{"formula": "Pt5Au", "sg": "P4/mmm", "case": "(110) surface, 7.9 Å film", "xc": "HISS", "theoretical energy band gap [eV]": 0.00}
{"formula": "Hf2ZrS3Se3", "sg": "R3", "case": "Bi_{Zr} defect, 1 out of 4", "xc": "rVV10", "substitution energy E_sub [eV]": 4.13}
{"formula": "MoB", "sg": "Pnma", "measured": "MoB (I41/amd): bulk modulus = 311 GPa (powder, angle-dispersive X-ray diffraction in a diamond anvil cell)", "xc": "HSE06", "incompressibility [GPa]": 338}
{"formula": "NiPd3Cu2Sn2", "sg": "Pmmm", "xc": "LDA", "theoretical energy band gap [eV]": 0.00}
{"formula": "V4MoRh5", "sg": "P4/mmm", "xc": "HSE06", "formation energy from the elements [eV per atom]": -0.42}
{"formula": "ScGeO", "case": "(100)-cut slab, ca. 7 Å thick, in the ordered crystal's own setting, outermost Sc sites occupied by Bi", "xc": "PBEsol", "mean distance to the closest neighbouring atom [Å]": 2.106, "thickness t measured between outermost atomic centres [Å]": 6.292, "distance from a substituted site to the nearest host atom in the film [Å]": 2.238}
{"formula": "YAlSi2", "sg": "P-3m1", "case": "(10-11) face, t_film = 16.9 Å", "xc": "r2SCAN+SOC", "remark": "doubtful: it includes the strain energy of another functional's geometry", "surface energy [J m-2]": 1.42}
{"formula": "Mg2YAg", "case": "(110) film, about 7 Å thick, with Cd for the outermost Mg", "xc": "r2SCAN", "near-Fermi-level density of states (DOS, window half-width ≈ 0.2 eV) [states/eV per atom]": 0.704}
{"formula": "Mg3Si2", "sg": "P43212", "case": "(100) face, t_film = 7.8 Å", "xc": "MS-PBEl", "remark": "doubtful: it includes the strain energy of another functional's geometry", "surface energy [J m-2]": 0.67}
{"formula": "C15 TiCo2", "sg": "Fd-3m", "xc": "r2SCAN+rVV10", "near-Fermi-level density of states (DOS, window half-width ≈ 0.4 eV) [states/eV per atom]": 1.311}
{"formula": "Ba2Ag4InSn3", "sg": "C222", "case": "Al_{Sn} defect (5-fold site), 1 out of 9", "xc": "LDA", "near-Fermi-level density of states (DOS, window half-width ≈ 0.4 eV) [states/eV per atom]": 0.511}
{"formula": "A15 V3Ge", "sg": "Pm-3n", "case": "Sb substituting for Ge, 1 in 8", "xc": "WC", "near-Fermi-level density of states (DOS, window half-width ≈ 0.4 eV) [states/eV per atom]": 1.249}